Calculated properties

We ran BEEF-vdW on orthorhombic Cu$_2$GeSe$_3$ (biaxially strained by -0.5% in the (001) plane) and found that its density of states within about 0.2 eV of the Fermi level is 0.176 states/eV per atom, its energy relative to the unstrained cell is 0.249 meV/atom and its mean in-plane stress, positive in tension is -0.324 GPa.
We ran r2SCAN+rVV10 on TiS (P-6m2) and found that its volume is 14.8 Å³/atom. As measured, TiS (R-3m) has a volume of 14.86 Å³/atom (diffraction).
We ran PET-OMat-S (machine-learned potential) on Zn$_3$Sc$_2$O$_6$ (R3m) and found that its elastic constant C44 is 44.86 GPa, its Poisson's ratio (Hill average) is 0.335, its longitudinal speed of sound in a polycrystal is 6.794 km/s, its transverse speed of sound in a polycrystal is 3.387 km/s and its elastic Debye temperature is 486.2 K.
We ran SCAN+rVV10 on Li$_3$Hf$_2$ZrSe$_6$ (P-31m) and found that its volume is 19.5 Å³/atom.
When Pb$_2$Sn$_4$Se$_5$Te (P3m1) is calculated with MACE-MPA-0 (machine-learned potential), the elastic constant C44 is 29.18 GPa, the Poisson's ratio (Hill average) is 0.301, the longitudinal speed of sound in a polycrystal is 3.178 km/s, the transverse speed of sound in a polycrystal is 1.695 km/s and the elastic Debye temperature is 182.8 K.
When SrPd$_7$ (Fm-3m) is calculated with DFT (r2SCAN), the calculated band gap is 0.00 eV.
When HfSn$_2$GeO$_8$ (Imm2) is calculated with BEEF-vdW, the formation energy is -2.09 eV/atom.
When Al$_3$N$_2$As (P3m1) (at the lattice parameters of Al$_3$N$_2$P) is calculated with DFT-PBEsol, the density of states within about 0.4 eV of the Fermi level is 0.166 states/eV per atom.
We ran EAM (force field) on TaMo$_4$ (I4/m) (biaxially strained by +2.4% in the (001) plane) and found that its lowest optical phonon at the zone centre (negative if imaginary) is 131.1 cm⁻¹.
When Nb$_2$PdSi$_2$ (Immm) (under uniaxial strain of +0.75% in the [100] direction) is calculated with hybrid DFT (HSE06), the density of states within about 0.2 eV of the Fermi level is 0.223 states/eV per atom, the energy relative to the unstrained cell is 0.636 meV/atom and the uniaxial stress, positive in tension is 1.838 GPa.
We ran DFT (LDA) on PtRh (P4/mmm) and found that its volume is 14.0 Å³/atom.
We ran PET-OMAD-S (machine-learned potential) on ordered Mg$_{0.75}$Hg$_{0.25}$Se (P-43m) and found that its volume is 26.8 Å³/atom.
We ran PET-OMAD-S (machine-learned potential) on LiMgTeI (P3m1) (remark: without LO-TO splitting) and found that its highest zone-center phonon is 288 cm-1.
We ran PET-OMat-S+D3(BJ) (machine-learned potential) on CsBiS2 (R3m) and found that its shear modulus (Hill average) is 19.74 GPa, its Young's modulus (Hill average) is 50.75 GPa, its elastic constant C11 is 62.26 GPa, its elastic constant C12 is 25.85 GPa, its elastic constant C13 is 26.14 GPa and its elastic constant C33 is 75.16 GPa.
When PtAuAl$_4$ (P4/mmm) is calculated with rMS-RPBEl, the volume is 17.9 Å³/atom.
When HfIn$_2$Zn (I-4m2) is calculated with PET-OMat-S (machine-learned potential) (remark: without LO-TO splitting), the highest zone-center phonon is 168 cm-1.
When CsPSSe$_2$ (Immm) is calculated with r2SCAN+SOC, the formation energy is -0.74 eV/atom.
We ran DFT-PBEsol on LaO2 (C2/m) and found that its calculated band gap is 3.37 eV.
When Ni2CuAl3 (P-3m1) is calculated with MACE-MPA-0 (machine-learned potential), the elastic constant C44 is 51.14 GPa, the Poisson's ratio (Hill average) is 0.339, the longitudinal speed of sound in a polycrystal is 6.304 km/s, the transverse speed of sound in a polycrystal is 3.114 km/s and the elastic Debye temperature is 451.0 K.
When TiV (Cmmm) (at the lattice parameters of TiNb) is calculated with DFT-PBEsol, the density of states within about 0.2 eV of the Fermi level is 2.232 states/eV per atom, the mean Fermi velocity is 2.723 10⁵ m/s, the spin polarisation near the Fermi level is -8.03 % and the largest spin moment on one atom is 0.919 μB.
We ran rVV10 on SrPbHg$_2$O$_2$S$_2$ (P3m1) and found that its formation energy is -1.09 eV/atom.
We ran DFT-PBEsol on CrRh (P4/mmm) and found that its volume is 12.4 Å³/atom.
We ran r2SCAN+D3(BJ) on Mg$_2$HgZnTe$_4$ (Pmm2) (biaxially strained by +1.6% in the (100) plane) (remark: doubtful) and found that its mean electronic relative permittivity is 7.073 and its long-wavelength refractive index (mean over directions) is 2.659.
We ran optB88-vdW on Rb4SnP2 (R-3m) and found that its density of states within about 0.2 eV of the Fermi level is 1.333 states/eV per atom.